Simulation summary

crystal & space group & system & functional & remark & result & experiment \\
\hline
(100)-oriented tetragonal Ba$_2$TaS$_2$Se$_2$ surface & I4/mmm & 7.2 Å film & r²SCAN & - & DOS near E$_F$ (about ±0.2 eV) 0.412 states/eV per atom & - \\
tetragonal Y$_5$Ag & P4/mmm & - & r²SCAN+rVV10 & - & DOS near E$_F$ (about ±0.2 eV) 1.511 states/eV per atom & - \\
Ag$_6$Al & - & (101)-oriented film, about 9 Å thick ({771} on the underlying cubic axes), with Cu for the outermost Ag & HISS & doubtful & DOS near E$_F$ (about ±0.2 eV) 0.236 states/eV per atom & - \\
MgTaGe & - & (001)-oriented film, about 14 Å thick (on the ordered crystal's own axes), with In for the outermost Mg & HSE & - & DOS near E$_F$ (about ±0.2 eV) 0.483 states/eV per atom & - \\
hexagonal ErCuGe & P6$_3$mc & - & PBEsol+SOC & - & DOS near E$_F$ (about ±0.2 eV) 2.305 states/eV per atom; maximum spin magnetic moment on a single atom 2.437 Bohr magnetons; magnitude of the largest atomic orbital magnetic moment 3.256 Bohr magnetons & - \\
trigonal UCu$_2$P$_2$ & P$\bar{3}$m1 & - & r²SCAN & - & DOS near E$_F$ (about ±0.2 eV) 0.336 states/eV per atom; DOS spin polarization near E$_F$ 95.08 %; maximum spin magnetic moment on a single atom 2.053 Bohr magnetons & ordered moment 2 μB (for U) \\
(100)-oriented tetragonal Rh$_2$AgGa$_2$ surface & P4/mbm & 7.1 Å film & HSE & - & DOS near E$_F$ (about ±0.2 eV) 0.365 states/eV per atom & - \\
Pt2Cu & - & (001) film, about 11 Å thick, with Pd for the outermost Pt & GGA-PBEsol & - & DOS near E$_F$ (about ±0.2 eV) 1.263 states/eV per atom & - \\
(001)-oriented orthorhombic HfZn$_2$Ga$_2$ surface & Cmcm & 7.7 Å film & r²SCAN+rVV10+SOC & - & DOS near E$_F$ (about ±0.2 eV) 0.444 states/eV per atom & - \\
tetragonal CaMnIrGe$_2$ & I$\bar{4}$m2 & - & r²SCAN & - & DOS near E$_F$ (about ±0.2 eV) 0.358 states/eV per atom; DOS spin polarization near E$_F$ 13.45 %; maximum spin magnetic moment on a single atom 3.333 Bohr magnetons & - \\
(110)-oriented tetragonal FeCo$_4$Al$_5$ surface & P4/mmm & 6.0 Å film & GGA-PBEsol & - & DOS near E$_F$ (about ±0.2 eV) 0.836 states/eV per atom; DOS spin polarization near E$_F$ -23.42 %; maximum spin magnetic moment on a single atom 2.075 Bohr magnetons & - \\
monoclinic TiSTe & P2/m & two-dimensional (2D) nanosheet, 4 layers & r²SCAN+D3(BJ) & - & DOS near E$_F$ (about ±0.2 eV) 0.264 states/eV per atom & - \\
ScPdNiGa & F-43m & (110) surface, 4.3 Å film & r²SCAN-L & - & DOS near E$_F$ (about ±0.2 eV) 0.630 states/eV per atom & - \\
tetragonal Mn$_3$Ni$_2$ & P4/mmm & - & GGA-PBEsol & doubtful & DOS near E$_F$ (about ±0.2 eV) 0.860 states/eV per atom; DOS spin polarization near E$_F$ -21.10 %; maximum spin magnetic moment on a single atom 3.410 Bohr magnetons & - \\
(11$\bar{2}$0)-oriented trigonal AuIn$_2$SnBi surface & P3m1 & 6.8 Å film & DFT-LDA & - & DOS near E$_F$ (about ±0.2 eV) 0.402 states/eV per atom & - \\
(101)-oriented tetragonal Ba$_5$Ca surface & P4/mmm & 13.7 Å film & r²SCAN & - & DOS near E$_F$ (about ±0.2 eV) 1.523 states/eV per atom & - \\
(100)-oriented triclinic V$_2$Ni$_{13}$ surface & P$\bar{1}$ & 8.5 Å film & HISS & - & DOS near E$_F$ (about ±0.2 eV) 0.402 states/eV per atom & - \\
(001)-oriented orthorhombic UMoC$_2$ surface & Pnma & 16.5 Å film & GGA-PBEsol & - & DOS near E$_F$ (about ±0.2 eV) 0.991 states/eV per atom & - \\
(110)-oriented orthorhombic Ni$_5$Si$_2$ surface & Cccm & 10.0 Å film & r²SCAN & - & DOS near E$_F$ (about ±0.2 eV) 0.677 states/eV per atom & - \\
SrLaAgIn & - & (110) film, about 8 Å thick, with Ga for the outermost In & HSE & - & DOS near E$_F$ (about ±0.2 eV) 0.579 states/eV per atom & - \\
cubic TiTcCoSn & F$\bar{4}$3m & - & TASK & - & DOS near E$_F$ (about ±0.2 eV) 0.192 states/eV per atom; mean Fermi speed 1.748 10⁵ m/s & - \\
(010)-oriented orthorhombic La$_2$AlSi surface & Amm2 & 9.0 Å film & DFT-LDA & - & DOS near E$_F$ (about ±0.2 eV) 0.994 states/eV per atom & - \\
(001)-oriented orthorhombic LaZn$_2$In surface & Pmma & 7.7 Å film & DFT-LDA & doubtful & DOS near E$_F$ (about ±0.2 eV) 0.728 states/eV per atom & - \\
monoclinic TiV$_4$Cr & C2/m & - & HSE & - & DOS near E$_F$ (about ±0.2 eV) 1.080 states/eV per atom & - \\
Ca$_2$AgAuAs$_2$ & - & (11$\bar{2}$0)-oriented film, about 9 Å thick, with Hg for the outermost Ag & r²SCAN & - & DOS near E$_F$ (about ±0.2 eV) 0.360 states/eV per atom & - \\
NbNi$_2$ & - & (001)-oriented film, about 11 Å thick (on the ordered crystal's own axes), with Ti for the outermost Nb & HSE & - & DOS near E$_F$ (about ±0.2 eV) 0.442 states/eV per atom & - \\
1T-cobalt diselenide & - & - & r²SCAN+rVV10 & - & DOS near E$_F$ (about ±0.2 eV) 0.566 states/eV per atom; mean Fermi speed 4.490 10⁵ m/s & - \\
triclinic antimony monophosphide & P$\bar{1}$ & two-dimensional (2D) nanosheet, 2 layers & r²SCAN+D3(BJ) & - & DOS near E$_F$ (about ±0.2 eV) 0.130 states/eV per atom & - \\
BaNi2SnSb & P4/nmm & (100) surface, 9.0 Å film & HSE & doubtful & DOS near E$_F$ (about ±0.2 eV) 0.599 states/eV per atom & - \\
orthorhombic Ti$_2$Ta$_2$Zn & Fmmm & - & SOGGA & - & DOS near E$_F$ (about ±0.2 eV) 1.289 states/eV per atom & - \\
La$_6$In$_2$N & - & (111)-oriented film, about 12 Å thick (on the ordered crystal's own axes), with Ga for the outermost In & mTASK & - & DOS near E$_F$ (about ±0.2 eV) 0.778 states/eV per atom & - \\
(110)-oriented tetragonal BaAg$_2$Sb$_2$ surface & P4/nmm & 4.8 Å film & GGA-PBEsol & - & DOS near E$_F$ (about ±0.2 eV) 0.430 states/eV per atom & - \\